Calculated properties

Rb2TiBr6 (Fm-3m), Sb substituting for Ti, 1 in 4
functional: r2SCAN meta-GGA
theoretical widest gap near the Fermi level: 0.700 eV
theoretical gap between filled and empty levels: 0.267 eV

InGaAl4As6 (P3m1), neutral Al vacancy (site 4 of 4), 48-atom host supercell
functional: DFT-LDA
remark: doubtful: the moment doesn't fit the electron count, so bands are partly filled on this k-mesh
theoretical widest gap near the Fermi level: 0.525 eV
theoretical gap between filled and empty levels: 0.000 eV

potassium dititanate (K2Ti2O5) (C2/m), substitutional P on the O site (next to 1 Ti), 1 out of 20
functional: WC
theoretical widest gap near the Fermi level: 1.281 eV
theoretical gap between filled and empty levels: 0.313 eV

CdHgZn2Se4 (Pm), neutral Se vacancy (next to 1 Cd, 2 Hg and 1 Zn), 32-atom host supercell
functional: r2SCAN meta-GGA
theoretical widest gap near the Fermi level: 1.520 eV
theoretical gap between filled and empty levels: 1.520 eV

CaBiO2I (I4mm), In substituting for Ca, 1 in 5
functional: MS2
theoretical widest gap near the Fermi level: 1.563 eV
theoretical gap between filled and empty levels: 0.154 eV

indium monosulfide (InS) (Pnnm)
functional: HSE06 hybrid DFT
theoretical widest gap near the Fermi level: 2.524 eV
theoretical gap between filled and empty levels: 2.524 eV
observed: band gap 2.07 eV (β, orthorhombic, indirect)

Ba2ZnO3 (C2/c), substitutional Na on the Ba site (site 2 of 2), 1 out of 8
functional: PBE0-1/3
remark: doubtful: the run may have ended in a false, metastable or unconverged electronic or spin state
theoretical widest gap near the Fermi level: 3.721 eV
theoretical gap between filled and empty levels: 0.000 eV

Rb2MnF5 (P4/mmm)
functional: HSE06 hybrid DFT
remark: doubtful
theoretical widest gap near the Fermi level: 4.155 eV

Sr3NBi (P63/mmc), substitutional P on the N site, 1 out of 6
functional: r2SCAN meta-GGA
theoretical widest gap near the Fermi level: 0.539 eV
theoretical gap between filled and empty levels: 0.539 eV
observed: undoped Sr3NBi (Pm-3m): band gap 0.89 eV (powder, diffuse reflectance)

Ga3AlN3P (Pm), neutral Ga vacancy (site 1 of 3), 32-atom host supercell
functional: r2SCAN meta-GGA
remark: doubtful: the moment doesn't fit the electron count, so bands are partly filled on this k-mesh
theoretical widest gap near the Fermi level: 0.271 eV
theoretical gap between filled and empty levels: 0.000 eV

In3AlPAs3 (Pm), substitutional Sn on the Al site, 1 out of 4
functional: r²SCAN+rVV10+SOC
theoretical widest gap near the Fermi level: 0.328 eV
theoretical gap between filled and empty levels: 0.000 eV

In4Al3P4As3 (Cm), substitutional S on the P site (site 3 of 4), 1 out of 12
functional: HSE06 hybrid DFT
theoretical widest gap near the Fermi level: 1.188 eV
theoretical gap between filled and empty levels: 0.000 eV

K2Ag2TiS4 (C222), substitutional Ta on the Ti site, 1 out of 4
functional: AM05
theoretical widest gap near the Fermi level: 1.674 eV
theoretical gap between filled and empty levels: 0.000 eV

orthorhombic germanium selenide, substitutional Te on the Ge site, 1 out of 16
functional: HSE06 hybrid DFT
theoretical widest gap near the Fermi level: 1.038 eV
theoretical gap between filled and empty levels: 1.038 eV
observed: undoped GeSe (Pnma): band gap 1.2 eV (optical)

Fr2ZnF4 (I4/mmm), substitutional Cl on the F site (next to 1 Zn), 1 out of 20
functional: TPSSh
theoretical widest gap near the Fermi level: 5.449 eV
theoretical gap between filled and empty levels: 5.449 eV

ordered BaS0.25Se0.75 (R-3m), neutral Se-on-S antisite defect, 32-atom host supercell
functional: HSE06 hybrid DFT
theoretical widest gap near the Fermi level: 2.848 eV
theoretical gap between filled and empty levels: 2.848 eV

Cs2RbK2CuSb2 (R-3m), neutral Rb vacancy, 32-atom cell
functional: revPBE0
remark: doubtful: the cell, or its vacuum, may be too small for this result
theoretical widest gap near the Fermi level: 1.563 eV
theoretical gap between filled and empty levels: 0.712 eV

theta-alumina
functional: r2SCAN meta-GGA
theoretical widest gap near the Fermi level: 5.566 eV
theoretical gap between filled and empty levels: 5.566 eV
observed: band gap 7.4 eV (θ)

BaSrGeSe4 (P21/m)
functional: HSE06 hybrid DFT
theoretical widest gap near the Fermi level: 2.510 eV
theoretical gap between filled and empty levels: 2.510 eV

Cu2CdSnS2Se2 (Fmm2), substitutional Te on the Se site, 1 out of 8
functional: HSE06 hybrid DFT
remark: doubtful
theoretical widest gap near the Fermi level: 0.838 eV

ordered ZnSe0.8Te0.2 (Cm), substitutional Fe on the Zn site (next to 3 Se and 1 Te), 1 out of 15
functional: DFT-LDA
remark: doubtful
theoretical widest gap near the Fermi level: 0.343 eV

1T-hafnium diselenide
functional: HISS
theoretical widest gap near the Fermi level: 1.491 eV
theoretical gap between filled and empty levels: 1.491 eV
observed: band gap 1.13 eV (CdI2 type, indirect, optical absorption)

InGa2AlAs4 (I-42m), substitutional Ge on the Ga site, 1 out of 10
functional: mTASK
theoretical widest gap near the Fermi level: 1.317 eV
theoretical gap between filled and empty levels: 0.000 eV

K2BeO2 (P21/c), substitutional N on the O site (next to 1 Be), 1 out of 16
functional: DD-RSH-CAM
remark: doubtful
theoretical widest gap near the Fermi level: 5.521 eV

tin disulfide (SnS2) (C2/m)
functional: rVV10
theoretical widest gap near the Fermi level: 1.581 eV
theoretical gap between filled and empty levels: 1.581 eV
observed: SnS2 (P-3m1): band gap 2.28 eV (single crystal, 300 K, indirect, XPS and IPES)

monoclinic AgCNS
functional: HSE06 hybrid DFT
theoretical widest gap near the Fermi level: 3.529 eV
theoretical gap between filled and empty levels: 3.529 eV
observed: AgCNS (C2/c): band gap 3.4 eV (powder, nanostructure, diffuse reflectance)

Mg3GaAlN4 (Cc), neutral Ga vacancy, 36-atom host supercell
functional: HSE06 hybrid DFT
theoretical widest gap near the Fermi level: 2.599 eV
theoretical gap between filled and empty levels: 0.334 eV
largest spin moment on one atom: 0.371 μB

Fe3Al2Si3 (P-1)
functional: HSE06 hybrid DFT
theoretical widest gap near the Fermi level: 0.994 eV
theoretical gap between filled and empty levels: 0.994 eV
observed: band gap 0.18 eV (polycrystal, Arrhenius plot of resistivity)

Ga4TeS3 (Cm), Se substituting for Te, 1 in 4
functional: GAM
theoretical widest gap near the Fermi level: 1.519 eV
theoretical gap between filled and empty levels: 1.519 eV

SrZrO3 (Pnma), Ag substituting for Zr, 1 in 8
functional: r2SCAN meta-GGA
remark: doubtful
theoretical widest gap near the Fermi level: 2.828 eV

MgZn7SSe7 (Cm), neutral Mg-on-Zn antisite defect (site 5 of 5), 32-atom host supercell
functional: HSE06 hybrid DFT
theoretical widest gap near the Fermi level: 2.802 eV
theoretical gap between filled and empty levels: 2.802 eV

wurtzite-stannite Ag2HgSnSe4, substitutional Sb on the Ag site, 1 out of 8
functional: DFT (PBEsol)
theoretical widest gap near the Fermi level: 0.325 eV
theoretical gap between filled and empty levels: 0.325 eV